{"compound": "B2 RbCl", "system": "+3.6% uniaxial strain along [110], other dimensions held", "expt.": "unstrained RbCl (NaCl type, Fm-3m): band gap = 8.2 eV", "method": "GW (G₀W₀@LDA)", "theoretical smallest direct gap [eV]": 7.673}
{"compound": "Al6TaTi", "space_group": "C2/m", "system": "-1% biaxial strain in the (001) plane", "method": "optB88-vdW", "density of states within about 0.2 eV of the Fermi level [states/eV per atom]": 0.318}
{"compound": "WTe2", "system": "2D sheet, +0.8% biaxial strain in its plane", "method": "DFT-PBEsol", "mean distance to the nearest neighbour [Å]": 2.737, "height between the outermost atoms [Å]": 4.147, "shortest distance from W to its first shell of neighbours [Å]": 2.697, "longest distance from W to its first shell of neighbours [Å]": 2.842}
{"compound": "WC-type MoP", "system": "-0.8% uniaxial strain along [0001]", "method": "DFT-PBE", "density of states within about 0.2 eV of the Fermi level [states/eV per atom]": 0.418, "mean Fermi velocity [10⁵ m/s]": 5.883, "energy relative to the unstrained cell [meV/atom]": 1.189, "uniaxial stress, positive in tension [GPa]": -3.178}
{"compound": "BaHfGe2Cl", "space_group": "Cc", "system": "+1.2% uniaxial strain along [100]", "method": "PET-MAD-S 1.6 (machine-learned potential)", "volume [Å³/atom]": 26}
{"compound": "ordered Sn0.5Ge0.5O2", "space_group": "P-42_1m", "system": "+3.38% shear strain between [100] and [001]", "method": "rigid-ion Morse (force field)", "energy relative to the unstrained cell [meV/atom]": 5.313, "shear stress [GPa]": 4.733}
{"compound": "AsMn2SbO6", "space_group": "R3m", "method": "DFT-PBE", "lattice constant a [Å]": 5.591, "lattice constant c [Å]": 14.62, "density [g/cm³]": 5.066, "mean distance to the nearest neighbour [Å]": 1.926, "shortest distance from As to its first shell of neighbours [Å]": 1.867, "longest distance from As to its first shell of neighbours [Å]": 1.867}
{"compound": "TiHfN2O", "space_group": "Cm", "system": "+2.25% shear strain between [100] and [010]", "method": "DFT-PBE", "remark": "doubtful: the cells may differ in a second way, such as a distortion that only some of them made, so their differences needn't come from the stated change", "theoretical smallest direct gap [eV]": 1.832}
{"compound": "SnHfSe2Te2", "system": "2D sheet, -3% biaxial strain in its plane", "method": "DFT-PBE", "remark": "doubtful", "energy relative to the unstrained cell [meV/atom]": 17.82}
{"compound": "Fe2PtPd3Ni2", "space_group": "Pmm2", "system": "+0.8% biaxial strain in the (001) plane", "method": "EAM (force field)", "energy relative to the unstrained cell [meV/atom]": 0.697, "mean in-plane stress, positive in tension [GPa]": 1.050}
{"compound": "InTe", "space_group": "Fm-3m", "expt.": "volume = 29.22 Å³/atom (diffraction)", "method": "LAK", "volume [Å³/atom]": 33}
{"compound": "Al4Te2SeS", "space_group": "P3m1", "system": "+0.8% biaxial strain in the (0001) plane", "method": "PBE0@PBE", "theoretical band gap [eV]": 2.2}
{"compound": "LuDyFe4", "space_group": "F-43m", "system": "-2.4% biaxial strain in the (001) plane", "method": "MACE-MPA-0 (machine-learned potential)", "energy relative to the unstrained cell [meV/atom]": 9.506, "mean in-plane stress, positive in tension [GPa]": -4.059}
{"compound": "VNaSiO4", "space_group": "Cmcm", "method": "DFT-r2SCAN", "net magnetic moment [μB/atom]": 0.0}
{"compound": "NbBiSe4", "system": "2D sheet, -1.5% uniaxial strain in its plane, at right angles to a shortest lattice vector", "method": "DFT-PBEsol", "work function [eV]": 5.5}
{"compound": "CuCl2", "space_group": "P21/c", "expt.": "CuCl2 (C2/m): formation enthalpy = -220.1 kJ/mol (298 K)", "method": "DFT-PBE", "formation energy [eV/atom]": -0.5}
{"compound": "GeSi2O6", "space_group": "C2", "system": "-0.75% uniaxial strain along [001]", "method": "DFT-PBE", "remark": "doubtful", "hole mass (harmonic mean over directions) [m_e]": 3.422}
{"compound": "LiNO2", "space_group": "Imm2", "method": "GW (G₀W₀@PBE)", "theoretical smallest direct gap [eV]": 5.691}
{"compound": "germanane (GeH)", "space_group": "P-3m1", "method": "r2SCAN+rVV10", "bulk modulus [GPa]": 25}
{"compound": "GeSi4C4Sn", "space_group": "Imm2", "system": "+2% biaxial strain in the (001) plane", "method": "MACE-MPA-0 (machine-learned potential)", "volume [Å³/atom]": 13}
{"compound": "InB2As3", "space_group": "P-3m1", "method": "DFT (LDA)", "formation energy [eV/atom]": 0.3}
{"compound": "FeSe", "space_group": "P4/nmm", "system": "+1.5% uniaxial strain along [110]", "method": "optB88-vdW", "remark": "doubtful", "density of states within about 0.2 eV of the Fermi level [states/eV per atom]": 0.787, "mean Fermi velocity [10⁵ m/s]": 2.313, "uniaxial stress, positive in tension [GPa]": 2.131}
{"compound": "SnMg2GeN4", "space_group": "Pc", "system": "+1% uniaxial strain along [001]", "method": "DFT-PBEsol", "longest distance from Mg to its first shell of neighbours [Å]": 2.126, "mean transverse strain [%]": -0.280}
{"compound": "Mo3NbC2N2", "space_group": "Pm", "system": "-2.4% biaxial strain in the (010) plane, other dimensions held", "method": "BLYP", "theoretical band gap [eV]": 0.0}